| crystal | space group | method | remark | result | experiment |
|---|---|---|---|---|---|
| BaNiF6 | R-3m | hybrid DFT (HSE06) | - | high-frequency dielectric constant ε∞ 2.76; RI 1.66; double refraction 0.060; R (below Eg) 0.062; αel 9.50 Å³ per formula unit | - |
| BaAg2IrF8 | P2/m | hybrid DFT (HSE06) | - | high-frequency dielectric constant ε∞ 2.69; RI 1.64; double refraction 0.067; R (below Eg) 0.059; αel 16.2 Å³ per formula unit | - |
| Sr2YInS5 | Cmc21 | hybrid DFT (HSE06) | - | high-frequency dielectric constant ε∞ 5.30; RI 2.30; double refraction 0.036; R (below Eg) 0.155; αel 31.0 Å³ per formula unit | - |
| Rb3BAs2 | C2/c | hybrid DFT (HSE06) | - | high-frequency dielectric constant ε∞ 4.27; RI 2.07; double refraction 0.475; R (below Eg) 0.121; αel 25.3 Å³ per formula unit | - |
| Ca2Bi2Se5 | P-3m1 | r²SCAN and r²SCAN+rVV10 | - | high-frequency dielectric constant ε∞ 9.14; ionic part of the relative permittivity 19.1; RI 3.02; double refraction 0.505; R (below Eg) 0.253; αel 43.6 Å³ per formula unit | - |
| CsH2F3 | P212121 | hybrid DFT (HSE06) | - | high-frequency dielectric constant ε∞ 1.89; RI 1.38; double refraction 0.001; R (below Eg) 0.025; αel 5.21 Å³ per formula unit | - |
| SrVO3 | I4/mcm | hybrid DFT (HSE06) | - | high-frequency dielectric constant ε∞ 5.85; RI 2.42; double refraction 0.087; R (below Eg) 0.172; αel 8.48 Å³ per formula unit | - |
| CsAu3Se2 | P-3m1 | hybrid DFT (HSE06) | - | high-frequency dielectric constant ε∞ 5.68; RI 2.38; double refraction 0.263; R (below Eg) 0.167; αel 25.6 Å³ per formula unit | - |
| CaMgZnF6 | P-31c | DFT (r2SCAN) | - | high-frequency dielectric constant ε∞ 2.10; ionic part of the relative permittivity 4.30; RI 1.45; double refraction 0.016; R (below Eg) 0.034; αel 7.33 Å³ per formula unit | - |
| K3LiP2O7 | C2221 | DFT (r2SCAN) | - | high-frequency dielectric constant ε∞ 2.33; ionic part of the relative permittivity 3.88; RI 1.53; double refraction 0.012; R (below Eg) 0.043; αel 13.7 Å³ per formula unit | - |
| CaSnO3 | Cmcm | hybrid DFT (HSE06) | - | high-frequency dielectric constant ε∞ 3.75; RI 1.94; double refraction 0.085; R (below Eg) 0.102; αel 6.96 Å³ per formula unit | - |
| IrSiS | P21/c | hybrid DFT (HSE06) | - | high-frequency dielectric constant ε∞ 11.9; RI 3.45; double refraction 0.167; R (below Eg) 0.304; αel 8.96 Å³ per formula unit | - |
| Sb4O5F2 | P21/c | r²SCAN and r²SCAN+rVV10 | has imaginary modes | high-frequency dielectric constant ε∞ 4.00; RI 2.00; double refraction 0.147; R (below Eg) 0.111; αel 23.1 Å³ per formula unit; max. polar LO freq. 919 cm-1 | - |
| CaTiIrO6 | P-31c | hybrid DFT (HSE06) | - | high-frequency dielectric constant ε∞ 5.77; RI 2.40; double refraction 0.690; R (below Eg) 0.170; αel 16.7 Å³ per formula unit | - |
| C4H6FKN2O6S | P-1 | r²SCAN and r²SCAN+rVV10 | - | high-frequency dielectric constant ε∞ 2.46; ionic part of the relative permittivity 2.03; RI 1.57; double refraction 0.123; R (below Eg) 0.049; αel 16.5 Å³ per formula unit | - |
| Pb2Cu(OH)4Cl2 | P4mm | hybrid DFT (HSE06) | - | high-frequency dielectric constant ε∞ 3.63; RI 1.91; double refraction 0.116; R (below Eg) 0.097; αel 20.7 Å³ per formula unit | refractive index 1.98 (diaboleite, single crystal) |
| SrMn2CrF8 | Cmmm | r²SCAN+U and HSE06 | - | high-frequency dielectric constant ε∞ 2.19; ionic part of the relative permittivity 5.78; RI 1.48; double refraction 0.039; R (below Eg) 0.037; αel 11.9 Å³ per formula unit | - |
| silicon(IV) oxide (SiO2) | C2221 | DFT (r2SCAN) | - | high-frequency dielectric constant ε∞ 2.15; ionic part of the relative permittivity 1.70; RI 1.47; double refraction 0.002; R (below Eg) 0.036; αel 2.96 Å³ per formula unit | size of the birefringence 0.003 (α-tridymite, at 589 nm); SiO2 (amorphous): electronic permittivity 2.13, refractive index 1.458 (visible) |
| LaVOS2 | C2/m | r²SCAN+U and PBEsol+U | - | high-frequency dielectric constant ε∞ 8.85; ionic part of the relative permittivity 11.1; RI 2.98; double refraction 0.252; R (below Eg) 0.247; αel 15.3 Å³ per formula unit | - |
| SrTa2O3(PO4)2 | R-3m | hybrid DFT (HSE06) | - | high-frequency dielectric constant ε∞ 3.30; RI 1.82; double refraction 0.067; R (below Eg) 0.084; αel 23.1 Å³ per formula unit | - |
| RbCeSe2 | R-3m | r²SCAN+rVV10 and HSE06 | - | high-frequency dielectric constant ε∞ 4.71; ionic part of the relative permittivity 5.96; RI 2.17; double refraction 0.253; R (below Eg) 0.136; αel 17.4 Å³ per formula unit | - |
| γ-tristrontium tungstate | - | DFT (r2SCAN) | has imaginary modes | high-frequency dielectric constant ε∞ 3.95; RI 1.99; double refraction 0.015; R (below Eg) 0.109; αel 17.0 Å³ per formula unit; max. polar LO freq. 837 cm-1 | - |
| orthorhombic magnesium metasilicate perovskite | - | DFT (r2SCAN) | - | high-frequency dielectric constant ε∞ 3.18; ionic part of the relative permittivity 13.2; RI 1.78; double refraction 0.005; R (below Eg) 0.079; αel 4.09 Å³ per formula unit | refractive index 1.722 (orthorhombic perovskite, single crystal, at 589 nm, least principal value); MgSiO3 (Pbca): electronic permittivity 2.76 (along a, 60 K, polarised infrared reflectance); MgSiO3 (enstatite, Pbca): size of the birefringence 0.009 (single crystal, at 589 nm, natural gem mineral) |
| BaLa2Ti3O10 | Cmcm | hybrid DFT (HSE06) | - | high-frequency dielectric constant ε∞ 4.57; RI 2.14; double refraction 0.077; R (below Eg) 0.131; αel 27.6 Å³ per formula unit | - |
| Hg3O2Cl2 | P21/c | DFT (r2SCAN) | - | high-frequency dielectric constant ε∞ 5.65; ionic part of the relative permittivity 9.37; RI 2.38; double refraction 0.087; R (below Eg) 0.166; αel 20.1 Å³ per formula unit | - |
| Sc2GeSe4 | Fd-3m | hybrid DFT (HSE06) | - | high-frequency dielectric constant ε∞ 11.1; RI 3.33; double refraction 0.000; R (below Eg) 0.289; αel 32.8 Å³ per formula unit | - |
| Rb3AuGe4 | Pmmn | hybrid DFT (HSE06) | - | high-frequency dielectric constant ε∞ 7.70; RI 2.77; double refraction 1.216; R (below Eg) 0.221; αel 43.9 Å³ per formula unit | - |
| Mg2ZnMoO6 | R3 | DFT (r2SCAN) | - | high-frequency dielectric constant ε∞ 4.31; ionic part of the relative permittivity 10.9; RI 2.08; double refraction 0.165; R (below Eg) 0.122; αel 13.6 Å³ per formula unit | - |
| β-lithium orthophosphate | - | hybrid DFT (HSE06) | - | high-frequency dielectric constant ε∞ 2.40; RI 1.55; double refraction 0.013; R (below Eg) 0.047; αel 5.83 Å³ per formula unit | refractive index 1.567 (lithiophosphate, at 589 nm, greatest principal value) |
| GeBr2F10 | P21/c | r²SCAN and r²SCAN+rVV10 | - | high-frequency dielectric constant ε∞ 2.45; ionic part of the relative permittivity 3.11; RI 1.56; double refraction 0.159; R (below Eg) 0.048; αel 14.4 Å³ per formula unit | - |
| Ga2Te2Se | Cc | r²SCAN and r²SCAN+rVV10 | - | high-frequency dielectric constant ε∞ 8.19; ionic part of the relative permittivity 3.40; RI 2.86; double refraction 0.130; R (below Eg) 0.232; αel 24.8 Å³ per formula unit | - |
| Ca3OsO6 | P21/c | hybrid DFT (HSE06) | - | high-frequency dielectric constant ε∞ 4.76; RI 2.18; double refraction 0.165; R (below Eg) 0.138; αel 16.9 Å³ per formula unit | - |